Q: What does r²SCAN give for BaSrAg2P2 (space group P-3m1, No. 164)?
A: The unit cell dimension a is 4.455 Å, the cell parameter along the c axis is 8.623 Å, the theoretical density is 5.632 g cm⁻³ and the nearest-neighbor distance averaged over all atoms is 2.830 Å.

Task: estimate the GGA-PBEsol result for CaO3 (space group Aea2, No. 41) (+1% (001) biaxial strain).
Answer: εs 10

Task: estimate the SCAN result for SrCa3Hg2Ge2 (space group P-4m2, No. 115).
Answer: formation energy from the elements -0.7 eV/atom

Q: What does r²SCAN give for ordered BaS0.5Te0.5 (space group R-3m, No. 166)?
A: The mean atomic volume is 38 A^3/atom.

Q: What does r²SCAN give for P4Te3 (space group R-3m, No. 166) (remark: doubtful: it relaxed to a cell whose proportions differ from the given one's by over 8%)?
A: The mean atomic volume is 23 A^3/atom.

Task: estimate the GGA-PBEsol result for Sr2AuGa3 (space group P-6m2, No. 187).
Answer: mean atomic volume 25 A^3/atom

Q: What does PET-OMat-S (machine-learned potential) give for Co2GeS4 (space group I-42m, No. 121) (remark: doubtful: it relaxed to a cell whose proportions differ from the given one's by over 8%; without LO-TO splitting)?
A: The highest phonon wavenumber at q = 0 (without LO–TO splitting) is 367 cm^-1.

Task: estimate the Stillinger-Weber (force field) result for Zn3Se2Te (space group P3m1).
Answer: mean atomic volume 25 A^3/atom

Task: estimate the PET-OMat-S (machine-learned potential) result for BaIr2O6 (space group P-31m).
Answer: G_Hill 34.18 GPa, polycrystalline Young's modulus (Hill) 90.81 GPa, c11 181.1 GPa, c12 106.9 GPa, c13 50.90 GPa and c33 92.13 GPa

Task: estimate the HISS result for Cd3In3P3SeS2 (space group Cm).
Answer: calculated E_gap 2.0 eV

Q: What does B3LYP give for CaMnS2O8 (space group C2/m, No. 12) (cell parameters taken from CaCoS2O8)?
A: The calculated E_gap is 5.6 eV.

Q: What does GGA-PBEsol give for MgPbSn4Se5S (space group Pm, No. 6)?
A: The G_Hill is 24.16 GPa, the polycrystalline Young's modulus (Hill) is 61.73 GPa, the maximum zone-centre phonon frequency ω_max of the modelled cell is 217.5 cm^-1, the polycrystalline Poisson's ratio ν (Hill average) is 0.277, the polycrystalline longitudinal sound velocity is 3.575 km/s and the polycrystalline shear wave velocity is 1.985 km/s.

Q: What does HSE give for WMoVC3 (space group P-6, No. 174)?
A: The mean atomic volume is 10 A^3/atom.

Task: estimate the LDA result for Rh2O3(II)-type gallium(III) oxide.
Answer: mean atomic volume 9 A^3/atom
In experiments on Ga2O3 (C2/m), the volume is 10.44 Å³/atom (273 K, diffraction).

Q: What does HISS give for TiRh2 (space group P2/m, No. 10)?
A: The mean atomic volume is 14 A^3/atom.

Task: estimate the PET-OMAD-S (machine-learned potential) result for gallium(III) sulfide (space group R-3c, No. 167).
Answer: mean atomic volume 18 A^3/atom
In the lab, Ga2S3 (Cc) shows a volume of 21.34 Å³/atom (294 K, diffraction).

Task: estimate the GGA-PBEsol result for TiNb2Mo3 (space group Cmmm, No. 65).
Answer: B0 216 GPa

Task: estimate the r²SCAN result for NaKSeO4 (space group I-4).
Answer: calculated E_gap 4.6 eV

Task: estimate the GGA-PBEsol result for BeCdHg3Te5 (space group P1, No. 1).
Answer: maximum zone-centre phonon frequency ω_max of the modelled cell 423.4 cm^-1 and mixing energy relative to BeCd4Te5 and BeHg4Te5 in the I-4 structure 1.421 meV/atom

Q: What does vdW-DF3-opt2 give for Cs2Cd2F4BrCl (space group I4mm, No. 107) (cell parameters taken from Rb2Cd2F4BrCl)?
A: The calculated direct gap Eg,dir is 2.890 eV.

Task: estimate the r²SCAN result for BaSrCaFeO5 (space group Imm2).
Answer: density of states within about 0.4 eV of the Fermi energy 0.192 states/eV per atom, DOS spin polarization near EF 84.45 %, maximum zone-centre phonon frequency ω_max of the modelled cell 558.3 cm^-1, maximum local spin moment 3.365 Bohr magnetons and mixing energy relative to BaSr2FeO5 and BaCa2FeO5 in the Immm structure 9.587 meV/atom

Q: What does r2SCAN+D3(BJ) give for MgYPdGa (space group F-43m, No. 216)?
A: The formation energy from the elements is -0.7 eV/atom.

Q: What does HSE12s+SOC give for In3Al2As3Sb2 (space group R3m, No. 160) (+1.5% (10-10) biaxial strain)?
A: The E_strain is 4.582 meV/atom and the average of the two in-plane principal stresses (tension taken as positive) is 1.668 GPa.

Q: What does r2SCAN+D3(BJ) give for Cu2GaAl2 (space group P-3m1, No. 164)?
A: The density of states within about 0.2 eV of the Fermi energy is 0.252 states/eV per atom.

Task: estimate the HSE result for SrHg2In2 (space group I4/mmm, No. 139).
Answer: formation energy from the elements -0.4 eV/atom

Task: estimate the r²SCAN result for La5YIn2N2 (space group I4/mmm, No. 139).
Answer: density of states within about 0.2 eV of the Fermi energy 0.460 states/eV per atom

Task: estimate the GGA-PBEsol result for Ra2Zn4AsP3 (space group Amm2, No. 38).
Answer: formation energy from the elements -0.6 eV/atom

Task: estimate the GGA-PBEsol result for SrAuSi (space group P63/mmc).
Answer: density of states within about 0.2 eV of the Fermi energy 0.686 states/eV per atom, G_Hill 32.96 GPa, polycrystalline Young's modulus (Hill) 85.31 GPa, c11 141.1 GPa, c12 72.37 GPa and c13 37.38 GPa

Task: estimate the MACE-MPA-0 (machine-learned potential) result for ScPtPdIn (space group F-43m, No. 216).
Answer: G_Hill 27.34 GPa, polycrystalline Young's modulus (Hill) 76.22 GPa and polycrystalline Poisson's ratio ν (Hill average) 0.394

Q: What does HSE give for Ag5AuCu2 (space group I4/mmm, No. 139)?
A: The density of states within about 0.2 eV of the Fermi energy is 0.235 states/eV per atom.

Task: estimate the PBEsol+SOC result for Sc3Ru2Ni (space group P4/mmm, No. 123).
Answer: calculated E_gap 0.0 eV

Task: estimate the GGA-PBEsol result for WRuCo2 (space group P4/mmm).
Answer: theoretical density 13.77 g cm⁻³, nearest-neighbor distance averaged over all atoms 2.573 Å, unit cell dimension a 3.638 Å, cell parameter along the c axis 3.669 Å and average W-site bond length (12 nearest neighbors) 2.580 Å